First-principles data

Crystal & Symmetry & System & Method & Remark & Result & measured \\
\hline
Pd$_{3}$V & Pm-3m & +2.25% uniaxial strain along [111], other dimensions held & HSE06 & not the ground state; doubtful & energy relative to the unstrained cell 6.175 meV/atom; uniaxial stress, positive in tension 5.522 GPa & - \\
InLiNa$_{2}$Br$_{2}$Cl$_{4}$ & P1 & +1.6% uniaxial strain along [100], other dimensions held & r2SCAN & - & lowest optical phonon at the zone centre (negative if imaginary) 49.49 cm⁻¹; mean electronic relative permittivity 2.705; long-wavelength refractive index (mean over directions) 1.645 & - \\
ZnPbSn2P3Sb & P1 & -1% biaxial strain in the (100) plane & GAM & - & lowest optical phonon at the zone centre (negative if imaginary) 54.42 cm⁻¹ & - \\
BaPdInSn2 & I4mm & - & PBEsol & - & lowest optical phonon at the zone centre (negative if imaginary) 52.37 cm⁻¹; resistivity from phonons at 300 K (in the basal plane) 23.34 μΩ cm; resistivity from phonons at 300 K (along c) 20.33 μΩ cm; electron-phonon coupling constant λ 0.304; electrons' mean free path at 300 K 11.75 nm & - \\
Tl$_{2}$RbGd$_{3}$S$_{6}$ & C2/m & - & v2-sregTM & - & magnetic moment 1.75 μB per atom & - \\
Ra$_{2}$YPO$_{6}$ & Fm$\bar{3}$m & - & PBEsol & - & static dielectric constant 22.7 & - \\
AgHf$_{4}$C$_{2}$S & P-6m2 & - & r2SCAN & - & volume 15.8 Å³ per atom & - \\
Fe$_{2}$LaSrO$_{6}$ & Fm-3m & - & HSE06 & doubtful: the cell and its end members may not have kept one structure & energy of mixing from SrFeO3 and LaFeO3 in the Pm-3m structure -34.08 meV/atom & - \\
rock-salt ZrN & Fm-3m & +1.2% uniaxial strain along [001] & revTPSS & - & density of states within about 0.2 eV of the Fermi level 0.335 states/eV per atom; mean Fermi velocity 10.09 10⁵ m/s; energy relative to the unstrained cell 2.652 meV/atom; uniaxial stress, positive in tension 5.979 GPa & - \\
copper metasilicate & Pmma & -0.5% biaxial strain in the (001) plane & PBEsol+DMFT & not the ground state & calculated band gap 4.02 eV & unstrained CuSiO3 (dehydrated dioptase, R-3): band gap 3.52 eV (powder, 300 K, UV-VIS reflectance) \\
Sr2SeH2 & I4/mmm & - & PBEsol & without LO-TO splitting & highest zone-center phonon 929 cm⁻¹ & - \\
Ru$_{2}$Si & Fm-3m & at 12 GPa & MS1 & - & volume 13.8 Å³ per atom & - \\
CaCu2In & Pmma & - & HSE12s & - & volume 20.1 Å³ per atom & - \\
SnCdZnMgSe$_{4}$ & I-4 & - & HSE06 & - & volume 28.9 Å³ per atom & - \\
Zr6AuGa & Pm-3 & - & rSCAN & - & density of states within about 0.2 eV of the Fermi level 0.890 states/eV per atom & - \\
InAl$_{3}$P$_{3}$Bi & P3m1 & at 3 GPa & PBEsol & - & volume 23.1 Å³ per atom & - \\